Simulation summary

With OFR2, we obtain for Cu3Au-type Ni3Pt (antiferromagnetic order between adjacent (111) planes) an average volume per atom of 11.6 A^3/atom.
With PBEsol+DMFT, we obtain for tetragonal MnPd4Ti3 (P4/mmm, tetragonal) (biaxially strained by -2.4% in the (001) plane) a computed VBM–CBM gap of 0.00 eV.
With PBEsol+SOC, we obtain for hexagonal cerium(III) oxyfluoride (CeOF) (P6_3/mmc, hexagonal) a total magnetic moment per atom of 0.32 μB/atom.
With PBEsol, we obtain for cubic niobium stannide (biaxially strained by -2% in the (110) plane) an average volume per atom of 17.9 A^3/atom. As measured, unstrained Nb3Sn (Pm-3n) has a volume of 18.42 Å³/atom (diffraction).
With PBEsol, we obtain for orthorhombic Mo3Ta (Immm, orthorhombic) (uniaxially strained by +2% along [001], zero transverse strain) a density of electronic states g(E) within roughly 0.2 eV on either side of the Fermi level of 0.479 states/eV per atom, a mean Fermi speed of 7.361 10⁵ m/s, an E_strain of 7.630 meV atom⁻¹ and a uniaxial stress σ (positive in tension) of 7.862 GPa.
Calculations on orthorhombic Au3Mn2Pd3 (Pmmm, orthorhombic) with SOGGA11 yield a density of electronic states g(E) within roughly 0.2 eV on either side of the Fermi level of 0.225 states/eV per atom, a spin polarisation in the vicinity of the Fermi level of 58.25 % and a maximum spin magnetic moment on a single atom of 4.074 μB.
With r2SCAN, we obtain for tetragonal BiNiPd6 (P4/mmm, tetragonal) (remark: doubtful) a lowest zone-centre optic mode frequency (negative when imaginary) of -243.4 cm⁻¹.
Calculations on monoclinic IrMo2O8W (P2/m, monoclinic) with LDA yield a density of electronic states g(E) within roughly 0.4 eV on either side of the Fermi level of 0.462 states/eV per atom.
With r2SCAN, we obtain for orthorhombic GeNb2Si2TaTi3 (Imm2, orthorhombic) an E_form of -0.67 eV per atom.
Calculations on tetragonal Ag4BiNi4 (I4/mmm, tetragonal) with PBEsol+DMFT yield a maximum long-time d-shell magnetic moment in the paramagnetic phase of 0.379 μB, a max. instantaneous d moment of 1.011 μB and a quasiparticle mass enhancement of 2.598.
Calculations on triclinic copper metavanadate (CuV2O6) (P-1, triclinic) (+2% uniaxial strain parallel to [001]) with r2SCAN (remark: doubtful) yield an effective mass of electrons of 3.34 m_e.
With optB88-vdW, we obtain for cubic Cr2Ru (Fd-3m, cubic) a density of electronic states g(E) within roughly 0.2 eV on either side of the Fermi level of 0.764 states/eV per atom.
With r2SCAN, we obtain for orthorhombic Ag14CoRu (Cmmm, orthorhombic) a density of electronic states g(E) within roughly 0.4 eV on either side of the Fermi level of 0.413 states/eV per atom, a spin polarisation in the vicinity of the Fermi level of -29.06 % and a maximum spin magnetic moment on a single atom of 1.977 μB.
Calculations on hexagonal CSnY2 (P6_3/mmc, hexagonal) with r2SCAN+SOC yield an average volume per atom of 22.5 A^3/atom.
With r2SCAN, we obtain for cubic AgBiSn (P-43m, cubic) a computed VBM–CBM gap of 0.00 eV.
With PET-OMAD-S (machine-learned potential), we obtain for tetragonal CuNi2Ru3 (P4mm, tetragonal) an average volume per atom of 12.2 A^3/atom.
With PBEsol, we obtain for hexagonal AgCu7 (P-6m2, hexagonal) (biaxially strained by -1.5% in the (10-10) plane) an average volume per atom of 11.9 A^3/atom.
With r2SCAN+rVV10, we obtain for trigonal Ag6BiNi3Sn2 (P3m1, trigonal) a computed VBM–CBM gap of 0.00 eV.
Calculations on orthorhombic CdCs2Se3SnTe (Cmm2, orthorhombic) with HSE06 yield a ΔE relative to the Cm configuration of -0.490 meV atom⁻¹.
Calculations on double perovskite La2LiO6Ru with r2SCAN yield a maximum spin magnetic moment on a single atom of 2.014 μB and an optical transition energy (median) of 6.663 eV. In the lab, it shows an ordered moment of 2.2 μB (powder, for Ru, neutron diffraction).
Calculations on monoclinic AsB3InP3 (Cm, monoclinic) (biaxially strained by +1% in the (001) plane) with PBEsol yield a density of electronic states g(E) within roughly 0.2 eV on either side of the Fermi level of 0.052 states/eV per atom, an E_strain of 1.786 meV atom⁻¹ and a half-trace of the in-plane stress tensor (compression negative) of 2.001 GPa.
With LAK, we obtain for cubic ordered Hf0.5Zr0.5Fe2 (F-43m, cubic) a total magnetic moment per atom of 1.25 μB/atom.
Calculations on orthorhombic scandium sesquisulfide (Sc2S3) (Fddd, orthorhombic) with HSE06 yield a computed smallest direct gap of 2.037 eV and a mh* (harmonic average over directions) of 0.461 m_e. Experiment gives it a band gap of 2.8 eV.
Calculations on trigonal CeCs2I6 (P-3m1, trigonal) with r2SCAN yield a bulk modulus of 10 GPa.